Formula  Symmetry  Case  measured  Theory  Remark  Result
Cs$_2$O (cesium monoxide)  R-3m  neutral cesium-site vacancy, 36-atom supercell  -  PBE  -  average outward relaxation of the first-neighbor shell around the defect 0.396 Å; maximum displacement of a host atom from its unrelaxed position 0.458 Å
ordered Zr$_{0.75}$Hf$_{0.25}$Se$_2$  Pmm2  -  -  HSE06@PBE  -  computed lowest direct bandgap 1.469 eV
alpha-tungsten silicide  -  gallium dopant on a silicon site, substituted fraction x = 1/18  -  revPBE  doubtful  electronic DOS in a window of about ±0.4 eV centered on the Fermi energy 0.173 states/eV per atom
2H-aluminium nitride  -  -  formation enthalpy = -318 kJ/mol (hexagonal, 298 K)  PBEsol  doubtful: it includes the strain energy of another functional's geometry  formation energy -1.45 eV per atom
YB6  Pm-3m  Hf substituting for Y, 1 in 8  -  r²SCAN+rVV10  doubtful: it includes the strain energy of another functional's geometry  substitution energy E$_{sub}$ 3.90 eV
ordered TiSi$_{0.5}$Ge$_{0.5}$  Pmma  -  -  LDA  -  electronic DOS in a window of about ±0.4 eV centered on the Fermi energy 0.658 states/eV per atom
GeSb$_2$SeTe$_3$  R3m  2D form, 2L  -  r²SCAN+rVV10  doubtful: the k-points may have missed a band edge, or a crossing of bands  CBM depth below vacuum 4.25 eV
RhSb$_3$ (rhodium triantimonide)  Im-3  lead dopant on an antimony site, 4.17% Pb-doped  -  PBE  -  computed ε(lowest unoccupied) − ε(highest occupied) 0.000 eV
FeB$_2$ (iron diboride)  Pnma  (100) surface, d$_{slab}$ = 4.8 Å  -  vdW-DF-cx  -  CBM depth below vacuum 5.39 eV
InAlP2  P3m1  -  Al0.5In0.5P (alloy, F-43m): smallest direct gap = 2.69 eV (film, 5 K)  PBE  -  computed band gap 1.46 eV
ScIn$_2$Al$_3$Mg$_3$O$_{12}$  Cm  -  -  PBEsol  -  average electron effective mass 0.35 mₑ
Hg$_3$S$_2$Se  I-4m2  -  -  SevenNet-0 (machine-learned potential)  -  formation energy -0.15 eV per atom
TiHfTaNbO$_8$  P-1  -  -  HSEsol  -  largest local spin magnetic moment μ$_{spin}$ 0.692 μ_B
ordered PdGe$_{0.5}$Si$_{0.5}$(100)  Pmn2$_1$  d$_{slab}$ = 3.5 Å  -  PBEsol  -  surface energy per unit area 1.36 J/m2
Th$_2$Ag(101)  I4/mcm  d$_{slab}$ = 6.8 Å  -  r2SCAN  -  vacuum work function 3.25 eV
TiPtSi2  Pmc21  (010) surface, 13.3 Å film  -  PBE  -  electronic DOS in a window of about ±0.2 eV centered on the Fermi energy 0.512 states/eV per atom
CuInO$_2$ (copper indium oxide)  R3m  (11-20) surface, d$_{slab}$ = 7.0 Å  -  PBE  doubtful: the gap is so narrow that the bands may be crossed or inverted  computed band gap 0.05 eV
WGe$_2$ (tungsten digermanide)  I4/mmm  neutral tungsten-site vacancy, 27-atom supercell  -  PBE  -  average outward relaxation of the first-neighbor shell around the defect -0.019 Å; maximum displacement of a host atom from its unrelaxed position 0.032 Å
Sr$_2$Y$_2$CP$_2$  P-6m2  neutral carbon-site vacancy, 28-atom supercell  -  PBEsol  -  electronic DOS in a window of about ±0.4 eV centered on the Fermi energy 0.383 states/eV per atom
MgZnTe2  Cm  -  -  PBE  -  volume 32.0 Å³/atom
MgPbO$_2$(100)  P4/nmm  d$_{slab}$ = 6.0 Å  -  PBEsol  -  surface energy per unit area 0.77 J/m2
MgZn2Te3  P3m1  (11-20) surface, 6.5 Å film  -  PBE  -  VBM depth below vacuum 5.33 eV
Mg3Sn  Pm-3m  (111) surface, 7.7 Å film  -  PBEsol  doubtful  electronic DOS in a window of about ±0.2 eV centered on the Fermi energy 0.440 states/eV per atom
BiSbSTe$_2$  R3m  2D form, 1 ML  -  PBE+D3(BJ)  -  formation energy -0.19 eV per atom
ordered Ge$_{0.75}$Si$_{0.25}$(100)  P-4m2  H-capped slab of thickness 9.9 Å  -  LDA  doubtful: it includes the strain energy of another functional's geometry  surface formation energy with respect to the bulk and H$_2$ molecules 0.149 J/m2
anatase-type zirconium oxide  I4$_1$/amd  lanthanum dopant on a zirconium site, substituted fraction x = 1/18  -  PBEsol  -  substitution energy E$_{sub}$ 3.77 eV
Cs$_4$Ag$_3$AuO$_4$  Fmm2  -  -  r²SCAN+rVV10  -  transverse wave speed c$_T$ in a polycrystalline solid 1.310 km/s; Debye temperature (elastic) 147.4 K
In3Al2P4Sb  Cm  (010) surface, 6.2 Å film  -  HSE06@PBE  -  CBM depth below vacuum 4.55 eV
ScNbS$_2$Se$_2$  C2/m  -  -  LDA  -  electronic DOS in a window of about ±0.2 eV centered on the Fermi energy 0.233 states/eV per atom
ScTi$_3$N$_4$  Cmmm  -  -  RPBE  -  electronic DOS in a window of about ±0.4 eV centered on the Fermi energy 0.371 states/eV per atom
Li$_3$PS$_4$ (lithium orthothiophosphate)  I-42m  (100) surface, d$_{slab}$ = 5.5 Å  -  r2SCAN  -  computed lowest direct bandgap 3.105 eV
Sn$_3$Ge$_2$SiN$_8$  Pm  neutral germanium-site vacancy (site 2 of 2), 28-atom supercell, referenced to the pure elements  -  PET-OMat-S (machine-learned potential)  -  defect formation enthalpy ΔH$_f$ 7.99 eV